Computed values

C10H6As4O4 (#69), (001)-plane biaxial strain: +2.4%, cell clamped out of plane / DFT-r2SCAN / computed energy gap 0.0 eV
beta-acetonitrile (ethanenitrile), P = 1 GPa / PBEsol+D3 / hole effective mass (harmonic mean over directions) 1.807 m₀
Y3GaSe4S2 (#1), (001) biaxial strain, ε = +1.2% / DFT-r2SCAN / strain energy Es 2.173 meV per atom / mean in-plane normal stress in the tension-positive convention 1.202 GPa
antimony selenide bromide (#156), P3m1 site ordering, fraction of unlike pairs = 38% / HLE17 / computed energy gap 1.0 eV [observed: SbSeBr (SbSI type, Pnma): band gap = 1.84 eV]
K2CdTiO4 (#82) / DFT-PBEsol / lowest zone-center optical phonon frequency (negative if imaginary) 76.67 1/cm / mean high-frequency relative permittivity 3.341 / polarization-averaged long-wavelength refractive index 1.828 / optical anisotropy Δn (ne − no) -0.025
Zr3NbFe2 (#123), in the Ti3NbFe2 lattice / r2SCAN+rVV10 / density of states N(E) averaged over approximately EF ± 0.2 eV 0.524 states/eV per atom
Se2S (#1), (001) biaxial strain, ε = -1.2% / r2SCAN+D3(BJ) / strain energy Es 0.676 meV per atom / mean in-plane normal stress in the tension-positive convention -0.247 GPa
BaPdZn3 (#221), P = 4 GPa / OFR2 / volume 22 Å³ per atom
VNbO5 (#129), uniaxial strain ε = -0.75% along [100] / r2SCAN+rVV10 (remark: doubtful) / electron band mass 1.57 m₀
CsSrBiBr6 (#163), in the CsCaBiBr6 lattice / PBEsol+D3(BJ) / computed minimum direct energy gap 3.804 eV
RbCr5S8 (#12), (001) biaxial strain, ε = +1% / PBEsol+DMFT / computed energy gap 0.9 eV
HfAlNbN3 (P3m1) / LAK / density of states N(E) averaged over approximately EF ± 0.4 eV 0.185 states/eV per atom
CsRbCa2P2 (#99) / vdW-DF3-opt1 / electron band mass 0.26 m₀
Sc3Au4 (I4/mmm) / DFT-PBEsol (remark: without LO-TO splitting) / maximum zone-center phonon frequency (no LO-TO splitting) 233 1/cm
Cs2SI2Br4 (#139) / SCAN / electron band mass 0.29 m₀
Cs2AuH5 (I4mm), -3% biaxial strain in the (001) plane, other dimensions held / optB88-vdW / hole effective mass (harmonic mean over directions) 1.021 m₀ / strain energy Es 4.176 meV per atom / mean in-plane normal stress in the tension-positive convention -1.073 GPa
CsNa2VSe4 (#121) / DFT-PBEsol / computed minimum direct energy gap 0.960 eV
SnNi5 (#189) / DFT-r2SCAN (remark: doubtful) / VRH shear modulus G 67.55 GPa / E_Hill 181.1 GPa / C11 284.2 GPa / C12 149.9 GPa / C13 132.3 GPa / C33 303.9 GPa
Ba2ZnS3 (#62), (001) biaxial strain, ε = +1.6% / DFT-HSE06 / volume 27 Å³ per atom [observed: unstrained Ba2ZnS3 (Pnma): volume = 26.74 Å³/atom (diffraction)]
Mn3Zn11 (#71), (001) biaxial strain, ε = -1% / optPBE-vdW / net magnetic moment μ 0.6 Bohr magnetons per atom
SbGaSeTe2 (#160), P = 4 GPa / r2SCAN+D3(BJ) / density of states N(E) averaged over approximately EF ± 0.2 eV 0.148 states/eV per atom
Pt3Pd2Cu (#164), P = 6 GPa / DFT (LDA) / volume 14 Å³ per atom
AgCoNi2 (#44) / PET-OMat-S (machine-learned potential) / lowest zone-center optical phonon frequency (negative if imaginary) 91.82 1/cm
Ag2ZnSi2 (C2/m) / DFT-HSE06 / density of states N(E) averaged over approximately EF ± 0.2 eV 0.257 states/eV per atom